* 8H-SiC, at 2 GPa: r²SCAN lowest ω_opt(Γ) (< 0 if imaginary) 115.1 cm⁻¹, mean electronic dielectric constant ε∞ 6.571, isotropically averaged refractive index n(λ → ∞) 2.563, linear birefringence (e-ray index minus o-ray index) 0.031; vs lab value: SiC (6H, P63mc) at ambient pressure: refractive index 2.6 (visible range); SiC (8-layer polytype, P63mc): size of the birefringence 0.0377 (doped, at 584 nm, interference fringes in a prism); SiC (phase not stated) at ambient pressure: electronic permittivity 6.52 (300 K)